Calculated properties

formula	symmetry	system	method	computed band gap Eg [eV]	lab value
Co2NiPt2CuAl6	Pmm2, No. 25	-	r2SCAN	0.00	-
Ti5AlI2	I4/mmm, No. 139	nanosheet, 2L	optB88-vdW	0.00	-
Mg4SSe3	P-6m2, No. 187	-	LDA	2.02	-
(11-20)-oriented In3AlP4 surface	P3m1, No. 156	slab thickness = 10.2 Å	RPBE	1.62	In3AlP4 (alloy, P63mc): band gap = 2.05 eV (nanostructure, 300 K, cathodoluminescence)